DFT results

| Crystal | Space group | Case | Method | Remark | Volume [A^3/atom] | measured |
|---|---|---|---|---|---|---|
| In2GaAlSe6 | No. 187 | - | PBEsol | - | 24.3 | - |
| TiTa2Nb2N5 | No. 139 | - | PET-OMAD-S (machine-learned potential) | - | 10.3 | - |
| In4Ga3Sb7 | No. 160 | R3m ordering, 14% unlike pairs | PET-OMAD-S (machine-learned potential) | - | 32.0 | - |
| ZnGe2SnO5 | No. 156 | - | LDA | - | 13.6 | - |
| Cs2SnPbCl3Br3 | No. 6 | under 4.5 GPa pressure | PBE+D3(BJ) | - | 30.4 | - |
| Hf2ZrNbN4 | P2/m | -1.2% biaxial strain in the (001) plane | PBE | - | 11.4 | - |
| SrAl2SnO6 | R3 | - | MACE-MPA-0 (machine-learned potential) | - | 11.1 | - |
| HfPd | Pm-3m | - | r2SCAN | - | 18.0 | - |
| layered Li2MnO3 | - | under uniaxial strain of -0.75% in the [100] direction | PBEsol | not the ground state | 8.1 | unstrained Li2MnO3 (C2/m): volume = 8.24 Å³/atom (diffraction) |
| GaB4P5 | Cm | +1.2% biaxial strain in the (001) plane | GFN1-xTB (tight binding) | - | 14.1 | - |
| Li2MnF6 | P42/mnm | - | PBEsol | - | 10.2 | Li2MnF6 (P-3m1): volume = 10.44 Å³/atom (diffraction) |
| Tb4Ru6CoGe6 | Im-3m | - | PBE | - | 17.2 | - |
| Mg2SnSiN4 | No. 7 | - | MACE-MPA-0 (machine-learned potential) | - | 12.6 | - |
| CoNi2Si6 | No. 71 | biaxial ε_∥ = -1.6%, (001) plane | GFN1-xTB (tight binding) | - | 14.2 | - |
| InBAs2 | No. 115 | biaxial ε_∥ = +3%, (001) plane | PBE | - | 21.7 | - |
| MgZn7O8 | C2/m | -0.5% biaxial strain in the (001) plane | rigid-ion Morse (force field) | - | 9.1 | - |
| Hg3S2Se | No. 8 | - | revPBE | - | 29.2 | - |
| In4N3As | No. 38 | - | LDA | - | 18.0 | - |
| CrCoO3 | No. 161 | - | PET-OMat-S (machine-learned potential) | not the ground state | 9.4 | - |
| PbZnTe2 | No. 156 | - | PET-OMat-S (machine-learned potential) | - | 37.6 | - |
| RuPt | No. 123 | biaxial ε_∥ = +0.8%, (001) plane | PET-OMAD-S (machine-learned potential) | - | 14.2 | - |
| Si3CGe2 | No. 156 | biaxial ε_∥ = -1.5%, (0001) plane | SevenNet-0 (machine-learned potential) | - | 16.9 | - |
| Sr2HfTiO6 | Amm2 | -3% biaxial strain in the (100) plane | MACE-MPA-0 (machine-learned potential) | - | 12.9 | - |
| Ca2NH | No. 164 | - | PBE | - | 16.5 | Ca2NH (Fd-3m): volume = 16.28 Å³/atom (293 K, diffraction) |